Simulation summary

According to MACE-MPA-0 (a learned potential that was trained on PBE), at its own relaxed structure and not DFT's, LaAl (Cmcm) has a formation energy of -0.4 eV/atom.
When La3S4 (I-43d) is measured, the formation enthalpy is -401 kcal/mol (298 K). According to HSE06+D3, cubic La3S4 (I-43d) has a formation energy of -2.5 eV/atom.
Measurements on B6P (R-3m) find a band gap of 3.3 eV (boron carbide type, 300 K, indirect, E perpendicular to c, optical absorption). At the QSGW with the vertex level, rhombohedral boron subphosphide (R-3m) (single point on the r2SCAN geometry) shows a calculated band gap of 3.5 eV.
Experimentally, LaFeO3 (Pnma) has an ordered moment of 4.6 μB (orthorhombic perovskite, for Fe). At the HSE06+D3 level, lanthanum ferrite perovskite (Pnma) shows a spin moment of Fe of 3.96 μB.
Experimentally, Cs2HfF6 (P-3m1) has a = 6.39, c = 5 Å (hexagonal, powder, X-ray diffraction card). According to SCAN, trigonal cesium hexafluorohafnate (P-3m1) has a lattice constant a of 6.341 Å and a lattice constant c of 4.956 Å.
In experiments on CuNd2BaO5 (P4/mbm), a = 6.695, c = 5.819 Å (diffraction). At the HSE06+D3 level, brown phase CuNd2BaO5 shows a lattice constant a of 6.634 Å and a lattice constant c of 5.766 Å.
In experiments on Bi2MnTe4 (R-3m), a = 4.309, c = 40.679 Å (10 K, neutron powder diffraction). According to r2SCANh, rhombohedral manganese bismuth telluride (R-3m) has a lattice constant a of 4.336 Å and a lattice constant c of 42.679 Å.
In the lab, KAsSe2 (P1) shows a volume of 30.79 Å³/atom (diffraction). According to LAK, monoclinic KAsSe2 (Cc) has a volume of 32 Å³/atom.
In the lab, Cs3Sb2I9 (P-3m1) shows a band gap of 2.05 eV (layered perovskite). At the r2SCAN0 level, Cs3Sb2I9 (P-3m1) (on the r2SCAN+rVV10 structure) shows a calculated band gap of 2.5 eV.
In experiments on GaN (F-43m), the highest zone-centre phonon is 552 cm⁻¹. According to r2SCAN0, zinc-blende gallium nitride (F-43m) (remark: without LO-TO splitting) has a highest zone-center phonon frequency of 567 cm-1.
In the lab, Ga2O3 (C2/m) shows a = 12.21, b = 3.04, c = 5.8 Å (monoclinic beta, on the paper's own axes). At the optB86b-vdW level, monoclinic gallium oxide shows a lattice constant a of 12.342 Å, a lattice constant b of 3.067 Å, a lattice constant c of 5.849 Å and a cell angle β of 103.77 degrees.
Measurements on BiI3 (R-3) find a formation enthalpy of -150.6 kJ/mol (298 K). According to BLYP, rhombohedral bismuth triiodide (R-3) (remark: it relaxed far from the starting structure) has a formation energy of -0.5 eV/atom.
Experimentally, Cu (Fm-3m) has a shear modulus of 46 GPa (99.90% pure), a Young's modulus of 123 GPa (approximate value), a Poisson's ratio of 0.36 (298 K), a C11 of 170 GPa (single crystal, 300 K, ultrasonic pulse-echo) and a C12 of 121.4 GPa (A1, single crystal, 298 K, adiabatic). At the LDA level, copper shows an isotropic shear modulus of 64.4 GPa, an isotropic Young's modulus of 173 GPa, an isotropic Poisson's ratio of 0.348, an elastic constant C11 of 234 GPa, an elastic constant C12 of 168 GPa and an elastic constant C13 of 168 GPa.
In the lab, Hg6Cs2S7 (P42nm) shows a band gap of 1.61 eV. According to AM05, tetragonal Hg6Cs2S7 (P42nm) has a calculated band gap of 0.6 eV.
Experimentally, Ni2NbSn (Fm-3m) has a = 6.157 Å (experimental value quoted from Waki et al.). According to RPBE, Ni2NbSn (Fm-3m) has a lattice constant a of 6.246 Å.
In experiments on Ag7AsS6 (P213), a = 10.475 Å (diffraction). At the AM05 level, cubic Ag7AsS6 (P213) shows a lattice constant a of 10.389 Å.
At the vdW-DF3-opt2 level, matlockite-type lead fluorobromide shows a bulk modulus of 47 GPa.
In experiments on InSb (F-43m), the volume is 34.12 Å³/atom (diffraction). At the vdW-DF3-opt2 level, indium antimonide shows a volume of 35 Å³/atom.
When Mn3Sm2Sb4S12 (C2/m) is measured, the optical gap is 1.5 eV. At the HSE06+D3 level, monoclinic Mn3Sm2Sb4S12 (C2/m) (remark: D3 may have made this false; 4f levels left out) shows a calculated least direct gap of 1.83 eV.
Experiment gives K2Mo2O7 (P-1) a volume of 15.79 Å³/atom (diffraction). According to r2SCAN+D3, triclinic potassium dimolybdate (P-1) has a volume of 16 Å³/atom.
At the rev-vdW-DF2 level, orthorhombic Pb4V2O21Se6 (Fdd2) shows a calculated band gap of 2.2 eV.
At the PBE0 level, orthorhombic bismuth zinc oxyborate (Pba2) shows an elastic constant C33 of 177 GPa, an elastic constant C44 of 57.5 GPa and an elastic constant C66 of 49.8 GPa.
When V2NaO5 (Pmmn) is measured, the volume is 12.12 Å³/atom (diffraction). At the B3LYP level, alpha′-V2NaO5 shows a volume of 13 Å³/atom.
Experimentally, CaWO4 (I41/a) has a highest zone-centre phonon of 912 cm⁻¹ (scheelite, single crystal, Raman, Ag mode). According to revPBE, tetragonal calcium tungstate (remark: without LO-TO splitting) has a highest zone-center phonon frequency of 886 cm-1.
According to AM05, gamma-nickel orthosilicate (remark: in its own antiferromagnetic order) has a net magnetic moment of 0.0 μB/atom.
Experiment gives CaMoO4 (I41/a) a volume of 12.99 Å³/atom (298 K, diffraction). At the LAK level, scheelite-type calcium molybdate (I41/a) shows a volume of 13 Å³/atom.
In the lab, IrSe2 (Pnma) shows a = 20.94, b = 3.74, c = 5.93 Å (diffraction, on the paper's own axes). According to LDA, orthorhombic iridium diselenide (Pnma) has a lattice constant a of 20.768 Å, a lattice constant b of 3.737 Å and a lattice constant c of 5.887 Å.
Experiment gives TlBr (Pm-3m) a zone-centre LO phonon of 101 cm⁻¹ (infrared reflectivity oscillator fit). At the HSE06+D3 level, CsCl-type thallium bromide (Pm-3m) shows a highest phonon at Γ with LO-TO splitting of 115 cm⁻¹ and a LO phonon at Γ of 115 cm⁻¹.
At the vdW-DF3-opt2 level, monoclinic Ti5Sr2Ba3O15 (C2/m) shows a volume of 12 Å³/atom.
In the lab, ThC (Fm-3m) shows a formation enthalpy of -29.6 kcal/mol (298.15 K, combustion calorimetry). At the r2SCAN0 level, rock-salt thorium monocarbide (Fm-3m) shows a formation energy of -0.5 eV/atom.
Experiment gives PtFe3 (Pm-3m) a = 3.76 Å (cP4). According to r2SCAN+D3, L12 PtFe3 has a lattice constant a of 3.729 Å.
When Ag3VO4 (C2/c) is measured, the volume is 14.58 Å³/atom (100 K, diffraction). At the PBEsol level, Ag3VO4 (C2/c) shows a volume of 14 Å³/atom.